Computed values

cubic Zn13Sr [Fm-3c]
functional: DFT (PBEsol)
lattice parameter a: 12.02 angstrom
expt.: a = 12.239 Å (NaZn13 type (D2_3), X-ray diffraction)

trigonal AlGaN2 [P3m1], Sn_Ga center (site 1 of 2), 25% Sn
functional: DFT-LDA
lattice parameter a: 3.148 angstrom
unit cell dimension c: 10.47 angstrom
average of the 4 shortest interatomic distances from the doping site: 2.170 angstrom
volume change per atom: 5.094 %

lautite (CuAsS)
functional: DFT (PBE)
lattice parameter a: 11.43 angstrom
cell parameter along the b axis: 3.826 angstrom
unit cell dimension c: 5.463 angstrom
D_calc: 4.742 g/cc
mean nearest-neighbour distance: 2.298 angstrom
closest atom–atom distance: 2.297 angstrom
expt.: a = 11.356, b = 3.754, c = 5.453 Å (diffraction, on the paper's own axes); CuAsS (lautite, Pna21): density 4.818 g/cm³ (calculated from X-ray cell)

Mo3W2, (100) film, about 13 Å thick ({211} on the underlying cubic axes)
functional: DFT (PBEsol)
lattice parameter a: 2.718 angstrom
cell parameter along the b axis: 4.442 angstrom
mean nearest-neighbour distance: 2.615 angstrom
out-of-plane distance between the outermost atoms: 11.18 angstrom

monoclinic Ga3InPAs3 [Pm]
functional: DFT (PBEsol)
lattice parameter a: 5.705 angstrom
cell parameter along the b axis: 4.031 angstrom
unit cell dimension c: 8.095 angstrom
D_calc: 5.172 g/cc
mean nearest-neighbour distance: 2.432 angstrom
lattice angle β of the conventional cell: 90.08 °

tetragonal PtS, As_S center, under -0.75% of biaxial strain in the (001) plane, 6.25% As
functional: DFT (PBEsol)
lattice parameter a: 3.449 angstrom
unit cell dimension c: 6.161 angstrom
average of the 4 shortest interatomic distances from the doping site: 2.372 angstrom
volume change per atom: 0.894 %

orthorhombic GaAl3Sb2As2 [Fmm2], Si_Ga center, 1 in 4
functional: DFT (PBE)
lattice parameter a: 8.425 angstrom
cell parameter along the b axis: 8.552 angstrom
unit cell dimension c: 11.90 angstrom
average of the 4 shortest interatomic distances from the doping site: 2.555 angstrom
volume change per atom: -0.012 %

cubic Ag2La [Fd-3m]
functional: DFT (PBEsol)
lattice parameter a: 8.089 angstrom
D_calc: 8.901 g/cc
mean nearest-neighbour distance: 3.024 angstrom
average distance between Ag and its 6 nearest neighbours: 2.860 angstrom

orthorhombic SnO2 [Cmmm], Ga_Sn center (site 2 of 2), under -2.4% of biaxial strain in the (110) plane, 1 in 8
functional: DFT (PBE)
lattice parameter a: 6.669 angstrom
cell parameter along the b axis: 6.870 angstrom
unit cell dimension c: 3.165 angstrom
average of the 6 shortest interatomic distances from the doping site: 2.009 angstrom
volume change per atom: -0.335 %

Mo2Se3Te [Pmm2]
functional: PBE+D3(BJ)
lattice parameter a: 3.333 angstrom
cell parameter along the b axis: 13.05 angstrom
unit cell dimension c: 5.763 angstrom

rhombohedral Sc2O3 [R-3c]
functional: DFT (PBEsol)
lattice parameter a: 5.312 angstrom
unit cell dimension c: 14.13 angstrom

rhombohedral AlIn2Sc2N5 [R3m], Sn_In center (site 2 of 2), 16.7% Sn
functional: DFT (PBEsol)
lattice parameter a: 3.159 angstrom
unit cell dimension c: 38.75 angstrom
average of the 6 shortest interatomic distances from the doping site: 2.220 angstrom
volume change per atom: -0.060 %

cubic Cd4TeS3 [P-43m]
functional: r2SCAN meta-GGA
lattice parameter a: 6.051 angstrom

beta-Si3N4, Bi_Si center, 1 in 12
functional: DFT (PBE)
lattice parameter a: 7.811 angstrom
unit cell dimension c: 2.993 angstrom
average of the 4 shortest interatomic distances from the doping site: 2.128 angstrom
volume change per atom: 6.190 %

ZrC, (001) film, about 9 Å thick
functional: DFT (PBE)
lattice parameter a: 3.331 angstrom
mean nearest-neighbour distance: 2.298 angstrom
out-of-plane distance between the outermost atoms: 7.023 angstrom

trigonal AlBP2 [P3m1], Ge_B center (site 3 of 3), 1 in 9
functional: r2SCAN meta-GGA
lattice parameter a: 3.557 angstrom
unit cell dimension c: 17.99 angstrom
average of the 4 shortest interatomic distances from the doping site: 2.452 angstrom
volume change per atom: 3.132 %